We ran MACE-MPA-0 (machine-learned potential) on ErMn2Si2 (I4/mmm) and found that its lowest ω$_{opt}$(Γ) (< 0 if imaginary) is 98.91 cm^-1. We ran rMS-RPBEl on C40 Si$_2$Ti (P6$_2$22) and found that its V/N is 14.1 A^3/atom. Experimentally, Si2Ti (Fddd) has a volume of 14.14 Å³/atom (diffraction). We ran DFT (r2SCAN) on Al$_2$SeSn (I$\bar{4}$2d) and found that its mass density is 3.882 g/cc, its average nearest-neighbor distance is 2.581 Å, its lattice constant a is 5.968 Å, its c lattice constant is 12.09 Å and its avg. distance from Sn to its 4 NNs is 2.626 Å. When Pd$_5$Ti$_3$ (P4/mmm) (-1.6% biaxial strain in the (110) plane) is calculated with hybrid DFT (HSE06), the strain energy per atom is 8.522 meV atom⁻¹ and the average in-plane normal stress (+ tensile, − compressive) is -5.920 GPa. We ran PET-MAD-S 1.6 (machine-learned potential) on Au$_4$KNb$_2$S$_8$Tl (Pm) and found that its formation energy is -0.68 eV atom⁻¹. When As$_4$BeCdGe$_2$ (I$\bar{4}$) is calculated with WC (remark: doubtful: the gap is so narrow that the bands may be inverted), the hole effective mass (harmonic mean over directions) is 0.067 m₀. When ordered PbS$_{0.2}$Se$_{0.4}$Te$_{0.4}$ (R3m) is calculated with DFT (r2SCAN), the formation energy is -0.60 eV atom⁻¹. When C$_3$NbTi$_5$ (P31m) is calculated with HSEsol, the density of electronic states g(E) within roughly 0.2 eV on either side of the Fermi level is 0.518 states/eV per atom. When YZrSb (P4/nmm) is calculated with PET-MAD-S 1.6 (machine-learned potential), the C44 is 37.72 GPa and the ν (Hill average) is 0.297. When CoRh$_3$ (Pm$\bar{3}$m) is calculated with hybrid DFT (HSE06), the V/N is 13.3 A^3/atom. When CaO$_4$Ru (I4$_1$/a) (+0.5% biaxial strain in the (001) plane) is calculated with hybrid DFT (HSE06) (remark: without LO-TO splitting), the maximum zone-center phonon frequency (no LO-TO splitting) is 872 cm^-1. We ran DFT (r2SCAN) on AlNi$_3$ (Fm$\bar{3}$m) and found that its density of electronic states g(E) within roughly 0.2 eV on either side of the Fermi level is 0.693 states/eV per atom and its mean Fermi speed is 3.085 10⁵ m/s. When BaC$_4$Mg (Cmmm) is calculated with DFT (PBEsol) (remark: without LO-TO splitting), the maximum zone-center phonon frequency (no LO-TO splitting) is 1903 cm^-1. When B$_2$PbSSe$_3$ (C2) is calculated with DFT (PBEsol), the computed E$_{gap}$ is 1.75 eV. We ran DFT (r2SCAN) on Cd$_4$ScZr$_3$ (I4mm) and found that its mass density is 7.254 g/cc, its average nearest-neighbor distance is 3.064 Å, its lattice constant a is 4.563 Å, its c lattice constant is 16.90 Å and its average Cd-site bond length (14 nearest neighbors) is 3.281 Å. When ordered Cd$_{0.75}$Zn$_{0.25}$Te (Amm2) (-1.5% uniaxial strain along [100]) is calculated with DFT (PBEsol), the lowest ω$_{opt}$(Γ) (< 0 if imaginary) is 26.83 cm^-1.